1. monoclinic CaMn$_2$Cl$_6$ (C2/m, monoclinic): HSE06 theoretical smallest direct gap 5.29 eV
2. triclinic C$_{12}$H$_{14}$Cl$_2$Te (P$\bar{1}$, triclinic): r²SCAN+rVV10 theoretical smallest direct gap 3.14 eV, theoretical band gap including spin-orbit coupling 3.11 eV
3. Tutton salt Tl$_2$Mg(SeO$_4$)$_2$·6H$_2$O: HSE06 theoretical smallest direct gap 5.49 eV, theoretical band gap including spin-orbit coupling 5.30 eV, theoretical lowest direct bandgap including spin-orbit interaction 5.32 eV
4. Hg2Nb2O7 (Fd-3m): HSE06 theoretical smallest direct gap 2.63 eV, theoretical band gap including spin-orbit coupling 1.97 eV, theoretical lowest direct bandgap including spin-orbit interaction 2.59 eV [experiment: band gap = 1.8 eV]
5. NaPtUS3 (Cmcm): HSE06 theoretical smallest direct gap 1.25 eV
6. monoclinic Sb$_2$Se$_3$ (P2$_1$/m, monoclinic): HSE06 theoretical smallest direct gap 0.77 eV, theoretical band gap including spin-orbit coupling 0.40 eV, theoretical lowest direct bandgap including spin-orbit interaction 0.66 eV [experiment: Sb2Se3 (phase not stated): smallest direct gap = 1.17 eV (polycrystal, stoichiometric), band gap = 1.2 eV (direct, approximate value)]
7. triclinic (H$_3$O)$_2$MgZr$_2$(SO$_4$)$_6$·2H$_2$O (P1, triclinic): HSE06 theoretical smallest direct gap 4.27 eV, theoretical band gap including spin-orbit coupling 4.25 eV
8. triclinic C$_{17}$H$_{14}$O$_6$S (P$\bar{1}$, triclinic): HSE06 theoretical smallest direct gap 3.60 eV, theoretical band gap including spin-orbit coupling 3.55 eV
9. orthorhombic BaTiO$_3$: GW (G0W0@r²SCAN) theoretical smallest direct gap 4.48 eV, quasiparticle residue at the top of the valence band 0.74, quasi-particle pole strength at the conduction band bottom 0.75, theoretical band gap including spin-orbit coupling 4.02 eV, theoretical lowest direct bandgap including spin-orbit interaction 4.46 eV [experiment: BaTiO3 (perovskite): band gap = 3.2 eV (approximate, undoped); BaTiO3 (tetragonal, P4mm): smallest direct gap = 3.13 eV (single crystal, 298 K, from k^2 extrapolation, optical absorption edge)]
10. tetragonal CsRbCa$_2$As$_2$ (P4mm, tetragonal): HSE06 theoretical smallest direct gap 2.34 eV, theoretical band gap including spin-orbit coupling 2.04 eV
11. CsKSiSe3 (C2/m): HSE06 theoretical smallest direct gap 3.05 eV, theoretical band gap including spin-orbit coupling 2.94 eV
12. orthorhombic C$_2$H$_8$CdCl$_2$N$_4$S$_2$ (Pmn2$_1$, orthorhombic): HSE06 theoretical smallest direct gap 4.84 eV, theoretical band gap including spin-orbit coupling 4.63 eV
13. monoclinic NaTlP$_2$O$_6$ (C2/c, monoclinic): HSE06 theoretical smallest direct gap 5.76 eV, theoretical band gap including spin-orbit coupling 5.19 eV, theoretical lowest direct bandgap including spin-orbit interaction 5.47 eV
14. trigonal Sm$_2$O$_2$S (P$\bar{3}$m1, trigonal): HSE06 (remark: 4f levels left out) theoretical smallest direct gap 4.45 eV
15. orthorhombic Tl$_2$Pd$_3$(P$_2$O$_7$)$_2$ (Imma, orthorhombic): HSE06 theoretical smallest direct gap 3.46 eV, theoretical band gap including spin-orbit coupling 3.37 eV, theoretical lowest direct bandgap including spin-orbit interaction 3.45 eV
16. orthorhombic K$_5$CuO$_2$(CO$_3$) (Aem2, orthorhombic): HSE06 theoretical smallest direct gap 2.69 eV, theoretical band gap including spin-orbit coupling 2.63 eV
17. rhombohedral Ba$_2$SrWO$_6$ (R$\bar{3}$, rhombohedral): HSE06 theoretical smallest direct gap 4.46 eV, theoretical band gap including spin-orbit coupling 4.44 eV, theoretical lowest direct bandgap including spin-orbit interaction 4.44 eV
18. monoclinic LiNpCl$_5$ (C2/c, monoclinic): r²SCAN+U theoretical smallest direct gap 2.04 eV, theoretical band gap including spin-orbit coupling 1.95 eV
19. trigonal Y$_3$Ga$_5$HfO$_{14}$ (P321, trigonal): HSE06 theoretical smallest direct gap 5.51 eV, theoretical band gap including spin-orbit coupling 5.50 eV, theoretical lowest direct bandgap including spin-orbit interaction 5.51 eV
20. CsCuCl2F (Fmmm): HSE06 theoretical smallest direct gap 2.63 eV
21. orthorhombic Co$_2$AlO$_4$ (Imma, orthorhombic): HSE06 theoretical smallest direct gap 3.24 eV
22. cubic Ba$_2$YNbO$_6$ (Fm$\bar{3}$m, cubic): GW (G0W0@r²SCAN) theoretical smallest direct gap 4.95 eV, quasiparticle residue at the top of the valence band 0.76, quasi-particle pole strength at the conduction band bottom 0.81, theoretical band gap including spin-orbit coupling 4.92 eV, theoretical lowest direct bandgap including spin-orbit interaction 4.92 eV [experiment: band gap = 3.8 eV (powder, diffuse reflectance)]
23. hexagonal La$_2$Si$_3$O$_9$ (P6$_3$/m, hexagonal): HSE06 theoretical smallest direct gap 6.31 eV, theoretical band gap including spin-orbit coupling 6.12 eV
24. tetragonal K$_2$ReF$_6$ (P4$_2$/mnm, tetragonal): HSE06 theoretical smallest direct gap 5.02 eV